CuGaS2 (space group R3m)
functional: PBEsol+D3
volume per atom: 17 Å³ per atom
measured: CuGaS2 (I-42d): volume = 18.75 Å³/atom (diffraction)

ScInO3 (space group #155), +2% (0001) biaxial strain
functional: r2SCAN
electron effective mass: 0.36 m₀

SrSnNbTiO6 (space group #216), under biaxial strain of +1.5% in the (001) plane, other dimensions fixed
functional: WC
near-Fermi-level density of states (DOS, window half-width ≈ 0.2 eV): 0.274 states/eV per atom

germanium(IV) sulfide (space group #137)
functional: HSE06
theoretical minimum direct band gap: 2.422 eV